Simulation summary

formula	space group	system	theory	remark	result	observed
S4O11	P1	-	HSEsol	-	theoretical band gap 4.2 eV	-
Sc3ZrC2NHF	R3m	-	r2SCAN	-	density 4.41 g/cm³; cohesive energy 6.15 eV/atom; states at Fermi level 0.045 per eV per atom	-
MoTa2K2TeO12	C2	-	HSE06	-	volume 15 Å³/atom	-
ScCsSe2	R-3m	-	G0W0@r2SCAN	-	theoretical band gap by G0W0 2.85 eV	-
SbBr3	Pnma	-	r2SCAN+rVV10	-	formation energy -0.7 eV/atom	SbBr3 (orthorhombic): formation enthalpy = -0.6721 eV/atom (298 K)
orthorhombic perovskite CaKF3	-	-	r2SCAN	-	magnetic moment 0.0 μB/atom	-
CdLa2AsP3	P21	-	r2SCAN	-	formation energy -1.1 eV/atom	-
Sn2TiO4	P42/mbc	-	HSE06	-	theoretical band gap 1.9 eV	optical gap = 1.5 eV (roughly, the onset of the photovoltage, at an unstated temperature, by surface photovoltage spectroscopy, on a powder)
NbY3O7	I213	-	HSE06	-	theoretical band gap 4.8 eV	-
TaAg3Te4	P-43m	(111) facet	r2SCAN+rVV10	may be polar	surface energy 0.6 J/m2	-
Al3Mn2Si	P4mm	-	r2SCAN	-	volume 13 Å³/atom	-
CuNi2Co3Te2	P3m1	(0001) facet	r2SCAN	-	surface energy 0.1 J/m2	-